Computed values

[GGA-PBEsol] HfZrGe2O8 [I-4]: theoretical density = 7.293 g/cm^3, nearest-neighbor distance averaged over all atoms = 1.838 Å, a-axis lattice constant = 4.855 Å, c-axis length = 10.49 Å, mean separation ⟨d⟩ between germanium and its 4 closest neighbors = 1.780 Å
[PBE+D4] GaAlN2(11-20) surface [No. 156], 6.3 Å film: calculated direct gap Eg,dir = 2.304 eV
[DFT-LDA] zinc sulphide [No. 156], In-on-Zn substitution (In_Zn), 1 in 18 (remark: doubtful): total spin moment per cell = 0.333 μ_B, maximum site-projected spin moment = 0.142 μ_B
[EAM (force field)] W3Mo2 [No. 69]: atomic volume = 15.8 Å^3/atom
[DFT-LDA] GaTeCl [No. 58], atomically thin sheet, 3 layers: effective mass of electrons = 0.22 m₀
[PBE+D3(BJ)] NbSnS2Se2 [No. 8], atomically thin sheet, 1 layer: formation energy per atom = -0.54 eV atom⁻¹
[r²SCAN] AlB2-type tantalum diboride, Pb-on-Ta substitution (Pb_Ta), 1 in 8: ΔE_sub = 8.48 eV
[PET-OMat-S (machine-learned potential)] NiZnAs2Te2(100) surface [No. 31], 6.5 Å film: specific surface energy = 0.27 J/m²
[GGA-PBEsol] HfCoNiSi2 [No. 12], Al-on-Co substitution (Al_Co), 1 in 6: a-axis lattice constant = 10.44 Å, unit cell dimension b = 3.686 Å, c-axis length = 7.376 Å, ⟨d⟩ from the doped site to its 4 NNs = 2.386 Å, volumetric strain based on volume per atom = 1.342 %
[vdW-DF-C09] α-PtO2 [P-3m1]: effective mass of electrons = 0.79 m₀
[WC] rhombohedral BiFeO3 [R3c], neutral Bi vacancy, 30-atom cell, from the pure elements (remark: doubtful: it includes the strain energy of another functional's geometry): energy of formation = 4.33 eV
[GGA-PBE] TaAl [R-3m]: a-axis lattice constant = 2.922 Å, c-axis length = 14.08 Å, theoretical density = 9.950 g/cm^3, nearest-neighbor distance averaged over all atoms = 2.890 Å, minimum interatomic distance = 2.890 Å
[GGA-PBEsol] Zr3WRu2Si3 [Amm2], (010) surface, 5.9 Å film: workfunction = 4.01 eV
[GGA-PBE] CaCo2As2 [No. 139] (remark: doubtful: the average over energy may be far from the value at the Fermi level itself, and can even change the other way): spin polarisation near the Fermi level = 6.66 %
[revPBE] LiAg(10-10) surface [No. 194], 10.2 Å film: density of states N(E) averaged over approximately EF ± 0.2 eV = 0.359 states/eV per atom
[GGA-PBEsol] RhAl3 [P4/mmm], (110) surface, 6.0 Å film: density of states N(E) averaged over approximately EF ± 0.2 eV = 0.632 states/eV per atom
[GGA-PBEsol] SiGe2N4 [No. 122]: atomic volume = 10.7 Å^3/atom
[GGA-PBE] AlIn2Ga3P6 [Cm]: hole effective mass (harmonic mean over directions) = 0.227 m₀
[GGA-PBE] AlZr(11-20) surface [No. 187], 7.7 Å film: nearest-neighbor distance averaged over all atoms = 2.856 Å, film thickness t from the outermost nuclear positions = 6.016 Å, minimum interatomic distance = 2.715 Å
[GGA-PBE] C49 hafnium disilicide: a-axis lattice constant = 3.682 Å, unit cell dimension b = 14.60 Å, c-axis length = 3.658 Å, theoretical density = 7.927 g/cm^3, nearest-neighbor distance averaged over all atoms = 2.571 Å, minimum interatomic distance = 2.417 Å [expt.: a = 3.677, b = 14.55, c = 3.649 Å (X-ray diffraction, on the paper's own axes), density = 8.03 g/cm³ (theoretical density)]
[r²SCAN] AlBN2 [No. 160], neutral missing N atom (v_N) (next to 1 B), 28-atom cell: total spin moment per cell = 0.999 μ_B, maximum site-projected spin moment = 0.231 μ_B
[PBE+D3(BJ)] Bi4O4BrCl3 [No. 107]: theoretical density = 7.806 g/cm^3, nearest-neighbor distance averaged over all atoms = 2.585 Å, a-axis lattice constant = 5.534 Å, c-axis length = 15.09 Å, mean separation ⟨d⟩ between bromine and its 18 closest neighbors = 3.526 Å, mean separation ⟨d⟩ between chlorine and its 18 closest neighbors = 3.492 Å
[GGA-PBEsol] Mg3RuC4(100) surface [No. 71], 6.8 Å film: density of states N(E) averaged over approximately EF ± 0.2 eV = 0.400 states/eV per atom
[MACE-MPA-0 (machine-learned potential)] MgZnO2(100) surface [No. 40], 8.2 Å film: specific surface energy = 1.31 J/m²